We ran DFT (LDA) on ordered Ge0.2Si0.8C (#160) (+1.5% biaxial strain in the (0001) plane) and found that its calculated band gap is 1.7 eV. When ScInSi2O7 (#5) (+2% biaxial strain in the (010) plane) is calculated with DFT (PBEsol), the calculated band gap is 3.5 eV. When SnBi (#166) is calculated with DFT (r2SCAN), the calculated band gap is 0.0 eV. When vacancy-ordered double perovskite Cs2TeCl6 (-1% uniaxial strain along [110]) is calculated with HSE06@PBE, the calculated band gap is 3.4 eV. As measured, unstrained Cs2TeCl6 (Fm-3m) has an optical gap of 3.15 eV (powder, 300 K, UV-vis absorption). We ran HSE06@PBE on ordered W0.5Mo0.5S1.5Se0.5 (#156) (-0.8% biaxial strain in the (0001) plane) and found that its calculated band gap is 1.1 eV. We ran revPBE on RuMnPtNi (#47) and found that its calculated band gap is 0.0 eV. When ScSi2TaO8 (I-4m2) (-0.75% biaxial strain in the (110) plane) is calculated with r2SCANh, the calculated band gap is 5.1 eV. We ran DFT (PBE) on NbWV2O8 (P2/m) (+1.5% uniaxial strain along [100]) and found that its calculated band gap is 0.0 eV.